CdPb5SeTe5 (#156), (0001) biaxial strain, ε = -1.6% | DFT-HSE06 | calculated band gap 0.84 eV
TaFeBa2O6 (#123), P4/mmm ordered phase, 67% dissimilar pairs | DFT-HSE06 (remark: not the ground state) | calculated band gap 2.07 eV
monoclinic Cu2SiS3, under an applied pressure of 10 GPa | DFT-r2SCAN | calculated band gap 1.77 eV [measured: Cu2SiS3 (Cc) at ambient pressure: band gap = 2.56 eV (powder)]
orthorhombic Bi2Se3 | DFT-HSE06 | calculated band gap 1.51 eV [measured: Bi2Se3 (tetradymite, R-3m): band gap = 0.27 eV (298 K)]
In2Se (#12), under an applied pressure of 4 GPa | DFT-PBEsol | calculated band gap 0.00 eV
SiO2 (Ama2), at 12 GPa | r2SCAN0 | calculated band gap 9.48 eV [measured: SiO2 (phase not stated) at ambient pressure: band gap = 9.0 eV (indirect)]
BaSnCuSe3 (P21/m), -1% biaxial strain in the (010) plane | DFT-HSE06 | calculated band gap 0.00 eV
Na6CdSn2 (C2/m), at 6 GPa | PBEsol+SOC | calculated band gap 0.00 eV
Al2O (I41/amd), on the lattice of Sc2O | DFT (LDA) | calculated band gap 0.00 eV
Ga5AlP2Sb4 (C2), -2.4% biaxial strain in the (001) plane | DFT-HSE06 | calculated band gap 1.24 eV
Mo2WS2Te4 (#156), +2% [11-20] uniaxial strain | DFT-r2SCAN | calculated band gap 0.00 eV
Ag2InSbSe4 (Ama2) | B1WC | calculated band gap 1.75 eV
Sn2HfSe6, two-dimensional structure, with the lattice vectors of HfSn2S6 | DFT-r2SCAN | calculated band gap 0.56 eV
AlPbZnZr (#47) | DFT-HSE06 | calculated band gap 0.00 eV
MgSnSSe, two-dimensional structure, biaxial strain ε∥ = +2.25% | DFT-r2SCAN | calculated band gap 1.66 eV
Sc2Ca3O6 (#139) | DFT-HSE06 | calculated band gap 4.41 eV
C5H6N2O5 (#2), under an applied pressure of 2 GPa | HSE06+D3 | calculated band gap 3.52 eV
ordered In0.5Al0.5S0.25Te0.75 (#156), (0001) biaxial strain, ε = -1% | r2SCANh | calculated band gap 1.49 eV
C6H2B2Cl2O4 (#2) | DFT-r2SCAN | calculated band gap 3.70 eV
ordered TaGa0.75Al0.25 (#25) | DFT-HSE06 | calculated band gap 0.00 eV
ordered Mg0.5Cd0.25Zn0.25Te (#5) | DFT-HSE06 | calculated band gap 2.41 eV
ordered LaPdZn0.5Cd0.5 (#164) | DFT-HSE06 | calculated band gap 0.00 eV
PbCdSeTe (#129) | HSE12s | calculated band gap 0.54 eV
ThCr2Si2-type Co2NpSi2 | DFT-HSE06 | calculated band gap 0.00 eV